Computed values

Formula & Space group & System & Functional & Remark & Result & experimental value \\
\hline
orthorhombic Y$_2$HfO$_5$ & Cmcm & - & PET-MAD-S 1.6 (machine-learned potential) & - & isotropic average of the lattice thermal conductivity tensor at 300 K 6.083 W/mK; orientation-averaged phonon thermal conductivity at 300 K for isotopically pure material 6.091 W/mK & - \\
chalcopyrite MgSiN$_2$ & - & +3% uniaxial strain parallel to [110] & PET-OMat-S (machine-learned potential) & - & isotropic average of the lattice thermal conductivity tensor at 300 K 42.91 W/mK; κ$_L$ (⊥ c, 300 K) 45.65 W/mK; κ$_L$,c(300 K) 37.43 W/mK; orientation-averaged phonon thermal conductivity at 300 K for isotopically pure material 45.05 W/mK & unstrained MgSiN2 (Pna21): thermal conductivity 23 W/(m K) (polycrystal, 300 K), thermal conductivity 21.9 W/(m K) (ceramic) \\
tetragonal AlNbO$_4$ & I$\bar{4}$m2 & - & DFT (r2SCAN) & doubtful: two programs disagree under PBEsol & isotropic average of the lattice thermal conductivity tensor at 300 K 15.48 W/mK; κ$_L$ (⊥ c, 300 K) 18.08 W/mK; κ$_L$,c(300 K) 10.28 W/mK; orientation-averaged phonon thermal conductivity at 300 K for isotopically pure material 15.49 W/mK & AlNbO4 (C2/m): thermal conductivity 2 W/(m K) (polycrystal, 90.6% dense, 298 K, laser flash with DSC heat capacity) \\
baddeleyite-type HfO$_2$ & - & - & PET-MAD-S 1.6 (machine-learned potential) & - & isotropic average of the lattice thermal conductivity tensor at 300 K 12.54 W/mK; orientation-averaged phonon thermal conductivity at 300 K for isotopically pure material 12.59 W/mK & thermal conductivity 1.14 W/(m K) (monoclinic) \\